Simulation summary

| Crystal | Symmetry | Case | Theory | Result | observed |
|---|---|---|---|---|---|
| WO3 | P6 | temperature: 300 | Boltzmann equation in r2SCAN+U | κl,avg (300 K, phonon BTE, r2SCAN+U) 4.13 W/mK; lowest directional κL at room temperature (r²SCAN+U) 2.20 W/mK; maximum-to-minimum directional phonon thermal conductivity ratio at room temperature from r²SCAN+U 3.6; mean fractional phonon linewidth ⟨Γ/ω⟩ at room temperature from r²SCAN+U 2.3 %; κC/(κP + κC) at room temperature (r2SCAN+U phonon BTE) 19.56 % | - |
| GaGeCN | P3m1 | - | hybrid DFT (HSE06) | volume per atom 11.6 Å³/atom | - |
| Ag2CdGeO4 | I-4 | (1 0 1) slab | DFT (r2SCAN) | surface energy 0.52 J m-2 | - |
| FeInGa2 | P21/c | - | hybrid DFT (HSE06) | theoretical energy band gap 0.82 eV | - |
| Sc2Si4O11 | P-1 | - | the RPA on the rivals' mixture (on r2SCAN's orbitals) | energy relative to the competing phase assemblage in the random-phase approximation 32 meV/atom | - |
| LiBe2BO4 | Pmn21 | (100) surface | DFT (r2SCAN) | surface energy 1.22 J m-2 | - |
| CaPrCo4P4 | P4/mmm | - | DFT (r2SCAN) | calculated density 6.11 g/cm³; energy relative to competing phases 2 meV/atom; total DOS at the Fermi energy 0.43 per eV per atom | - |
| HfTaCN | R3m | - | DFT (r2SCAN) | volume per atom 11.4 Å³/atom | - |
| La12Sc7Ga12SbO48 | R-3 | - | DFT (r2SCAN) | calculated density 5.74 g/cm³; energy relative to competing phases 18 meV/atom; E_coh per atom 6.23 eV atom⁻¹ | - |
| AgAlGe2As4 | I-4 | - | DD-r2SCANH with spin-orbit coupling | theoretical energy band gap 0.41 eV | - |
| CuS | P4/nmm | - | DFT (r2SCAN) | formation energy -0.12 eV atom⁻¹ | CuS (P63/mmc): formation enthalpy -54 kJ/mol (298 K, thermochemical tables) |
| Sc2TeS2 | Immm | - | HSE06+D3 | theoretical lowest direct bandgap 2.00 eV; calculated density 3.93 g/cm³; energy relative to competing phases 43 meV/atom | - |